Simulation summary

With LDA, we obtain for PbNiFe2 (space group P4/mmm) an average DOS within approximately ±0.2 eV of the Fermi level of 0.817 states/eV per atom, a ⟨vF⟩ of 2.388 10⁵ m/s, a near-EF spin polarization of -42.11 % and a maximum atom-resolved spin moment of 2.181 Bohr magnetons. Calculations on IrHfLiGe (space group F-43m) with DD-r2SCANH yield a calculated Eg (direct) of 2.288 eV. Calculations on Al5Ga3PAs7 (space group R3m) (3 GPa) with r2SCAN yield an orientationally averaged effective hole mass (harmonic average) of 0.269 m_e. With BEEF-vdW, we obtain for SnGeSSe3 (space group P3m1) (+2.4% biaxial strain in the (0001) plane) a volume of 27.0 A^3/atom. Calculations on SnCuNi2 (space group Fm-3m) (4 GPa) with OFR2 yield a volume of 12.5 A^3/atom. Experimentally, SnCuNi2 (Fm-3m) at ambient pressure has a volume of 13.05 Å³/atom (diffraction). With PBEsol, we obtain for VNb3 (space group Cmcm) (uniaxially strained by -2% along [001]) a calculated Eg of 0.00 eV. With r2SCAN, we obtain for Cd7HgS6Se2 (space group P3m1) a density ρ of 5.263 g/cm^3, a mean nearest-neighbour distance of 2.562 Å, a unit-cell parameter a of 4.209 Å, a unit cell dimension c of 27.51 Å and a mean distance between the cadmium site and the 4 closest atoms of 2.579 Å. With r2SCAN, we obtain for PtPdY3La2 (space group P-1) (biaxial ε∥ = +0.75%, (001) plane) a volume of 28.7 A^3/atom. Calculations on MgScNO (space group Pbcm) with OFR2 (remark: doubtful) yield an orientationally averaged effective hole mass (harmonic average) of 0.502 m_e. With rVV10, we obtain for C12H18Cd2Cl4N6Se2 (space group P-1) (remark: without LO-TO splitting) a highest-frequency Γ mode without LO–TO splitting of 3331 cm^-1. Calculations on C4H3Cl2NS (space group P21/c) (3 GPa) with r2SCAN+D3(BJ) yield a unit-cell parameter a of 3.844 Å, a unit cell dimension b of 16.05 Å, a unit cell dimension c of 8.689 Å, a density ρ of 2.083 g/cm^3, a mean nearest-neighbour distance of 1.327 Å and a minimum first-shell distance around N of 1.296 Å. Experimentally, C4H3Cl2NS (P21/c) has a = 4.243, b = 17.151, c = 9.164 Å (single crystal, 293 K, single-crystal X-ray diffraction, on the paper's own axes). With rMS-RPBEl, we obtain for NiPtCoFe (space group Pmmm) a magnetization M of 1.45 μB/atom. In the lab, NiPtCoFe (alloy, Fm-3m) shows a saturation moment per atom of 1.452 μB (50 K, isothermal magnetization). With rSCAN, we obtain for wurtzite aluminium arsenide (uniaxially strained by +1% along [0001]) a calculated Eg (direct) of 2.324 eV. As measured, unstrained AlAs (zincblende, F-43m) has a smallest direct gap of 3.02 eV (300 K, earlier measurement quoted from literature). With PBEsol+DMFT, we obtain for W2Co3Cu (space group R-3m) a calculated Eg of 0.00 eV. Calculations on AlCdCuSe3 (space group Cm) with MN15-L yield a calculated Eg (direct) of 0.881 eV. Calculations on Ba5N2SeS (space group Cm) (on the lattice of Sr5N2SeS) with HSE06 yield a calculated Eg of 1.45 eV.